DFT results

MACE-MPA-0+D3(BJ) (machine-learned potential) predicts that Bi2O2BrI (space group P4mm) has a formation energy from the elements of -1.4 eV per atom.

PBE+U predicts that PbVOF4 (space group Fdd2) has a formation energy from the elements of -2.8 eV per atom.

DFT-PBEsol predicts that SrAl2HfO6 (space group R32) has a formation energy from the elements of -3.1 eV per atom.

DFT-PBEsol predicts that MnCdTe2 (space group I-42d) (remark: not the ground state) has a formation energy from the elements of -0.1 eV per atom.

DFT-PBEsol predicts that GaInPAs (space group Pmm2) has a formation energy from the elements of -0.3 eV per atom.

PBE+U gives V2PbSr3O9 (space group P-62c) a formation energy from the elements of -2.7 eV per atom.

DFT-PBE predicts that MgZnO2 (space group P-4m2) has a formation energy from the elements of -2.0 eV per atom.

DFT-PBEsol gives MgSnSSe (space group R3m) a formation energy from the elements of -0.9 eV per atom.

When Si3N4 (Fd-3m) is measured, the formation enthalpy is -776 kJ/mol, or -1.149 eV/atom (powder, oxide melt drop solution calorimetry). DFT-PBEsol gives gamma-silicon nitride (space group Fd-3m) a formation energy from the elements of -1.2 eV per atom.

DFT-PBE gives AgRbF3 (space group Pm-3m) (started as I4/mcm) a formation energy from the elements of -2.0 eV per atom.

DFT (LDA) gives Ta2N2PCl (space group Pc) (remark: doubtful: it includes the strain energy of another functional's geometry) a formation energy from the elements of -1.0 eV per atom.

DFT-PBE gives Ni2PtCoSi4 (space group Pm) a formation energy from the elements of -0.6 eV per atom.